Calculated properties

| Formula | Space group | Functional | Remark | V/N [Å^3/atom] | experiment |
|---|---|---|---|---|---|
| hafnium nickel germanide (Hf$_8$NiGe$_3$) | P422, no. 89 | MACE-MPA-0 (machine-learned potential) | - | 19 | - |
| Ta2Mn3Ni | R-3m | DFT (PBEsol) | - | 13 | - |
| rhombohedral Na2UI6 | R-3 | rVV10 | doubtful: the run may have ended in a false, metastable or unconverged electronic or spin state | 39 | - |
| ordered Cs$_{1.5}$K$_{0.5}$TeCl$_4$I$_2$ | P$\bar{4}$m2, no. 115 | r2SCAN meta-GGA | - | 37 | - |
| In4GeSb2Se | Fmm2 | PET-OMat-S (machine-learned potential) | - | 34 | - |
| cesium lead fluoride (CsPb$_2$F$_5$) | I4/mmm, no. 139 | DFT (PBEsol) | - | 19 | - |
| LaCr2P2 | I4/mmm | r2SCAN meta-GGA | doubtful | 18 | - |
| manganese copper sulfide (Mn$_4$CuS$_8$) | F$\bar{4}$3m, no. 216 | r2SCAN meta-GGA | not the ground state | 18 | - |
| intermetallic Zr$_4$PtCu | P4/mmm, no. 123 | EAM (force field) | - | 20 | - |
| CaCu2Si | R-3m | r2SCAN meta-GGA | - | 18 | - |
| Cu3Ni3Sb2 | Fmmm | DFT (PBEsol) | - | 13 | - |
| scandium bismuth telluride (Sc$_3$Bi$_2$Te) | C2/c, no. 15 | MACE-MPA-0 (machine-learned potential) | - | 27 | - |
| intermetallic PdAl$_3$ | Pnma, no. 62 | r2SCAN meta-GGA | - | 16 | - |
| copper(I) tetracyanoborate | P$\bar{4}$3m, no. 215 | SevenNet-l3i5 (machine-learned potential) | - | 16 | - |
| zirconium molybdate | C2/m, no. 12 | PET-MAD-S 1.6+D3(BJ) (machine-learned potential) | - | 15 | ZrMo2O8 (C2/c): volume 13.00 Å³/atom (diffraction) |
| Hf2SiGe | P4/mmm | AM05 | - | 19 | - |
| ordered Mg$_{0.5}$Zn$_{0.5}$GaAlO$_4$ | Imm2, no. 44 | WC | - | 10 | - |
| intermetallic CaPd$_2$Au$_4$ | I4/mmm, no. 139 | PET-MAD-S 1.6 (machine-learned potential) | - | 19 | - |
| SnPtO4 | Cmmm | SevenNet-0 (machine-learned potential) | - | 12 | - |
| scandium titanium nitride (ScTiN) | Pnma, no. 62 | DFT (PBEsol) | - | 14 | - |
| Ti3Pt2NiAl3 | P-62m | HSE06 hybrid DFT | - | 15 | - |
| Cs$_2$RbNbOF$_5$ | I4mm, no. 107 | SevenNet-0 (machine-learned potential) | - | 22 | - |
| intermetallic TaW$_5$ | C2/m, no. 12 | PET-OMat-S (machine-learned potential) | - | 16 | - |
| nickel tin antimonide (Ni$_3$Sn$_2$Sb$_2$) | Cm, no. 8 | r2SCAN meta-GGA | - | 18 | - |
| Sc$_2$SiGeO$_7$ | P2$_1$, no. 4 | SevenNet-0 (machine-learned potential) | - | 12 | - |
| intermetallic Nb$_8$Mn$_5$Fe$_3$ | Pm$\bar{3}$m, no. 221 | DFT (PBEsol) | - | 14 | - |
| In$_3$P$_2$Sb | I$\bar{4}$m2, no. 119 | SevenNet-0 (machine-learned potential) | - | 30 | - |
| Cs2ThI2Br4 | I4/mmm | HSE06 hybrid DFT | - | 46 | - |
| Nb3FeCu | Fmmm | SevenNet-l3i5 (machine-learned potential) | - | 16 | - |
| Hf2ZrNi | Pnma | DFT (PBEsol) | - | 19 | - |
| NaLiMgCoF$_6$ | R3, no. 146 | HSE06 hybrid DFT | - | 11 | - |
| Li$_2$AgPSe$_4$ | I$\bar{4}$2m, no. 121 | DFT (PBEsol) | - | 23 | - |